Calculated properties

[r2SCAN] BeNbTiZr3B9 (P3m1): ρ(300 K) for 8 nm × 8 nm wire from r2SCAN = 35.0 μΩ·cm
[r2SCAN] Pt2Mo-type Ni2Mo (Immm): bulk modulus K = 257 GPa
[r2SCAN] ZnAlNOF6 (Pnma): formation energy per atom = -2.47 eV atom⁻¹
[PBEsol] GaAl3O6 (Cm), temperature: 300, grain: 20: largest principal value of the PBEsol BTE lattice thermal conductivity tensor at 300 K = 32.72 W/(m·K), PBEsol-BTE mean phonon thermal conductivity at 300 K neglecting phonon-isotope scattering = 23.69 W/(m·K), proportion of heat-carrying phonon scattering caused by 4-phonon interactions at 300 K (Peierls-Boltzmann equation, DFT-PBEsol) = 3.2 %, Λ_50 (PBEsol phonon BTE, 300 K) = 60.1 nm, PBEsol lattice thermal conductivity κ_a at T = 300 K from the Peierls–Boltzmann equation = 16.47 W/(m·K), BTE-calculated LTC parallel to the b axis at 300 K using the PBEsol functional = 32.72 W/(m·K)
[r2SCAN+rVV10] Nb3TeIBr3Cl3 (Cm): calculated min. direct gap = 0.79 eV
[a learned potential, harmonic, on a structure that the potential relaxed and DFT didn't] YTiRuO6 (P21/c): lowest Γ-point optical phonon frequency from a machine-learned potential (negative if imaginary) = 71 cm-1, highest Γ-point phonon frequency without LO-TO splitting (machine-learning potential) = 818 cm-1, phonon ω_min over cell-doubling q (ML potential, < 0 if imaginary) = 52 cm-1, largest imaginary phonon frequency from a machine-learning potential (given as negative, 0 if none) = 0 cm-1, highest phonon frequency from a machine-learned interatomic potential = 825 cm-1, average phonon frequency from a machine-learning interatomic potential = 382 cm-1
[HSE06] BeMgGeO4 (Pnma): formation energy per atom = -2.38 eV atom⁻¹
[r2SCAN] Rh3Pa3Sb4 (I-43d): shear elastic modulus = 58 GPa, modulus of elasticity = 152 GPa
[r2SCAN] chromium(III) tantalate (P2/c): magnetic moment = 0.00 μB/atom
[r2SCAN+rVV10] SnZrCdS4 (Imma): magnetic moment = 0.00 μB/atom
[r2SCAN] rock-salt YS (Fm-3m): shear elastic modulus = 49 GPa, modulus of elasticity = 126 GPa [experiment: shear modulus = 48.9 GPa (from the elastic constants, on a single crystal), Young's modulus = 125.5 GPa (single crystal, isotropic average of ultrasonic single-crystal elastic constants)]
[r2SCAN] TmB3O6 (Ibam) (remark: 4f levels left out): calculated min. direct gap = 6.03 eV
[Boltzmann equation in r2SCAN] dirhodium trioxide (R-3c), temperature: 300, grain: 20: average lattice thermal conductivity at 300 K from the Boltzmann transport equation with r2SCAN = 66.14 W/(m·K), worst-direction phonon thermal conductivity k_ph at 300 K (Boltzmann transport, r2SCAN) = 65.63 W/(m·K), highest-to-lowest directional ratio of lattice thermal conductivity κ_l at 300 K obtained by solving the BTE with r2SCAN force constants = 1.02, r2SCAN BTE mode-averaged phonon linewidth normalized by frequency at 300 K = 0.40 %, wave-like tunneling fraction of the lattice thermal conductivity at 300 K from the Boltzmann transport equation with r2SCAN = 0.27 %, r2SCAN orientationally averaged lattice thermal conductivity κ_lat for 20 nm grains at 300 K = 10.9 W/(m·K)
[HSE06] Hg4BeTe5 (I-4): calculated band gap = 0.69 eV
[r2SCAN] LuCuZnAsP (P3m1), (01-12) surface: surface energy = 0.75 J m-2
[r2SCAN] ScCdCuTl2Te4 (Cm): crystal density = 6.86 g/cc, decomposition energy ΔE_d (compound minus competing phases) = 15 meV atom⁻¹, energy of cohesion = 3.14 eV atom⁻¹
[HSE06] NbTi6Gd9O28 (Pm): calculated band gap = 4.55 eV
[HSE06] Sc4O4Se3 (Amm2): calculated band gap = 1.34 eV
[HSE06] SiB2O5 (P3_121): calculated min. direct gap = 8.69 eV
[r2SCAN+U] IrWO6 (R-3): mean atomic volume = 12.9 Å³ per atom
[r2SCAN] Sn4BiPTe4 (C2/m): mean atomic volume = 30.6 Å³ per atom
[r2SCAN+rVV10] Mo8BS16Cl3 (R32): crystal density = 4.19 g/cc, decomposition energy ΔE_d (compound minus competing phases) = 9 meV atom⁻¹, energy of cohesion = 4.85 eV atom⁻¹
[r2SCAN, for the best-conducting or the mean polarisation] Cu3CsS3 (Pm-3n): lowest plasmon resonance energy (max-conductivity or avg. polarization) = 1.91 eV
[perturbation theory (r2SCAN)] HgAs2 (Pna21), temperature: 600, bands: hse06, carriers: electrons, doping: 19: optical dielectric constant (AMSET input) = 15.0
[r2SCAN+U] vanadium oxysulfate (C2): shear elastic modulus = 53 GPa, modulus of elasticity = 120 GPa
[full matrix elements in PBEsol, on HSE06's bands] beta-V2O5 (P21/m): μ_h from full matrix elements = 3 cm²/Vs
[HSE06 with spin-orbit coupling where it matters, at 300 K] Ga2HgSi6Se2 (R-3m): m*_DOS,e (HSE06) = 1.46 m_0
[PBEsol] cadmium aluminum sulfide (Imma): fraction of the positive contribution to thermal expansion canceled by modes with negative Grüneisen parameters at 300 K (PBEsol) = 17 %
[HSE06] CdGa2GeAs4 (I-42m): calculated min. direct gap = 0.82 eV
[r2SCAN+rVV10] BiSrBaI (R3m): shear elastic modulus = 14 GPa, modulus of elasticity = 34 GPa
[r2SCAN+rVV10] BaScSb (P4/nmm): plasma frequency ω_p along a = 1.82 eV, plasma energy along the b direction = 1.82 eV, ω_p (E ∥ c) = 1.62 eV, largest principal value of the plasma frequency tensor = 1.82 eV
[r2SCAN+U+rVV10] MnZrF6 (R-3), (01-12) surface: surface energy = 0.46 J m-2